Calculated properties

formula, symmetry, case, theory, remark, result, experiment
MgSn2ZnO4, No. 129, P = 3 GPa, MACE-MPA-0+D3(BJ) (machine-learned potential), -, volume 13.9 Å³ per atom, -
CdFeOS, No. 160, -, DFT-PBEsol, -, volume 13.9 Å³ per atom, -
ScLa2AlO6, R3, -, DFT-PBEsol, -, volume 13.2 Å³ per atom, -
W3MoS2Se6, P3m1, -1% uniaxial strain along [1-100], GFN1-xTB (tight binding), -, volume 18.4 Å³ per atom, -
Pd4SiGe3, No. 11, P = 6 GPa, DFT-PBEsol, -, density of states within about 0.4 eV of the Fermi level 0.266 states/eV per atom, -
Li8CoO6, No. 185, +2% strain applied along the [0001] axis, DFT-PBE, -, volume 9.6 Å³ per atom, -
FePtNi6, No. 25, "(001) biaxial strain, ε_∥ = -1.5%, ε_⊥ = 0", EAM (force field), -, "energy relative to the unstrained cell 6.369 meV/atom; mean in-plane stress, positive in tension -6.356 GPa", -
Ba2ZnMoO6, Fm-3m, at 16 GPa, DFT-PBE, -, lattice constant a 7.939 Å; density 7.062 g/cm³; mean distance to the nearest neighbour 2.103 Å; shortest distance from Mo to its first shell of neighbours 1.908 Å; longest distance from Mo to its first shell of neighbours 1.908 Å; change in volume -9.571 %, Ba2ZnMoO6 (Fm-3m) at ambient pressure: a = 8.103 Å
SnC5, No. 156, -, DFT (r2SCAN), -, density 5.704 g/cm³; mean distance to the nearest neighbour 1.666 Å; lattice constant a 2.670 Å; lattice constant c 8.431 Å; mean distance from the Sn site to its 4 nearest neighbours 2.519 Å, -
alpha′-Ag3In, -, -, DFT-PBEsol, -, lattice constant a 4.140 Å; density 10.26 g/cm³; mean distance to the nearest neighbour 2.927 Å; shortest distance from Ag to its first shell of neighbours 2.927 Å; longest distance from Ag to its first shell of neighbours 2.927 Å, a = 4.144 Å (diffraction)
K2TaNbO6, No. 160, under biaxial strain of -3% in the (11-20) plane, DFT (LDA), -, volume 11.9 Å³ per atom, -
ZrTi, No. 221, P = 10 GPa, DFT-PBE, without LO-TO splitting, highest zone-center phonon frequency 223 cm⁻¹, -